DFT results

Q: What does SCAN+rVV10 give for O substituting for C (site 3 of 3) in 6H-SiC (P63mc) (1 in 24) (remark: doubtful: it includes the strain energy of another functional's geometry)?
A: The ΔE$_{sub}$ is -0.51 eV.

Q: What does vdW-DF2 give for L12 Ni$_{3}$Fe?
A: The mean density of states in a window of roughly ±0.4 eV centred on E$_{F}$ is 0.986 states/eV per atom, the spin polarisation of the electronic states near the Fermi level is -58.09 % and the maximum site-projected spin moment is 2.741 μB.
In the lab, it shows an ordered moment of 2.97 μB (for Fe, neutron diffraction).